{"compound": "alpha-LiAlO2", "system": "temperature: 300, grain: 20", "method": "Boltzmann equation in PET-MAD, on a structure that the potential relaxed and DFT didn't", "direction-averaged lattice thermal conductivity at 300 K from the phonon BTE with a machine-learning interatomic potential [W m⁻¹ K⁻¹]": 23.48, "BTE-calculated κ_latt in the direction of easiest heat flow at 300 K (ML interatomic potential) [W m⁻¹ K⁻¹]": 29.97, "lattice contribution to the thermal conductivity at 300 K, minimized over direction (Boltzmann equation, ML interatomic potential) [W m⁻¹ K⁻¹]": 10.49, "ratio of largest to smallest principal lattice thermal conductivity at 300 K from the phonon Boltzmann equation with a machine-learnt potential": 2.86, "average lattice thermal conductivity without isotope scattering at 300 K from the Boltzmann transport equation with a machine-learned interatomic potential [W m⁻¹ K⁻¹]": 24.47, "MLIP-BTE average phonon linewidth normalized by frequency at 300 K [%]": 1.45, "experimental value": "LiAlO2 (P41212): thermal conductivity 13.5 W/(m K) (300 K, experimental value quoted from Ortiz et al.)"}
{"compound": "AgSrDyS3", "space_group": "Pnma", "system": "temperature: 300", "method": "Boltzmann equation in PET-OMat, on a structure that the potential relaxed and DFT didn't", "direction-averaged lattice thermal conductivity at 300 K from the phonon BTE with a machine-learning interatomic potential [W m⁻¹ K⁻¹]": 0.92, "BTE-calculated κ_latt in the direction of easiest heat flow at 300 K (ML interatomic potential) [W m⁻¹ K⁻¹]": 1.60, "lattice contribution to the thermal conductivity at 300 K, minimized over direction (Boltzmann equation, ML interatomic potential) [W m⁻¹ K⁻¹]": 0.57, "ratio of largest to smallest principal lattice thermal conductivity at 300 K from the phonon Boltzmann equation with a machine-learnt potential": 2.80, "average lattice thermal conductivity without isotope scattering at 300 K from the Boltzmann transport equation with a machine-learned interatomic potential [W m⁻¹ K⁻¹]": 0.92, "MLIP-BTE average phonon linewidth normalized by frequency at 300 K [%]": 4.80}
{"compound": "Mg3MnO4", "space_group": "Pm-3m", "system": "temperature: 300", "method": "Boltzmann equation in PET-OMat, on a structure that the potential relaxed and DFT didn't", "direction-averaged lattice thermal conductivity at 300 K from the phonon BTE with a machine-learning interatomic potential [W m⁻¹ K⁻¹]": 17.16, "BTE-calculated κ_latt in the direction of easiest heat flow at 300 K (ML interatomic potential) [W m⁻¹ K⁻¹]": 17.16, "lattice contribution to the thermal conductivity at 300 K, minimized over direction (Boltzmann equation, ML interatomic potential) [W m⁻¹ K⁻¹]": 17.16, "ratio of largest to smallest principal lattice thermal conductivity at 300 K from the phonon Boltzmann equation with a machine-learnt potential": 1.00, "average lattice thermal conductivity without isotope scattering at 300 K from the Boltzmann transport equation with a machine-learned interatomic potential [W m⁻¹ K⁻¹]": 17.51, "MLIP-BTE average phonon linewidth normalized by frequency at 300 K [%]": 1.92}
{"compound": "KScO2", "space_group": "R-3m", "system": "temperature: 300", "method": "Boltzmann equation in PET-MAD, on a structure that the potential relaxed and DFT didn't", "direction-averaged lattice thermal conductivity at 300 K from the phonon BTE with a machine-learning interatomic potential [W m⁻¹ K⁻¹]": 9.29, "BTE-calculated κ_latt in the direction of easiest heat flow at 300 K (ML interatomic potential) [W m⁻¹ K⁻¹]": 10.34, "lattice contribution to the thermal conductivity at 300 K, minimized over direction (Boltzmann equation, ML interatomic potential) [W m⁻¹ K⁻¹]": 7.19, "ratio of largest to smallest principal lattice thermal conductivity at 300 K from the phonon Boltzmann equation with a machine-learnt potential": 1.44, "average lattice thermal conductivity without isotope scattering at 300 K from the Boltzmann transport equation with a machine-learned interatomic potential [W m⁻¹ K⁻¹]": 9.34, "MLIP-BTE average phonon linewidth normalized by frequency at 300 K [%]": 2.25}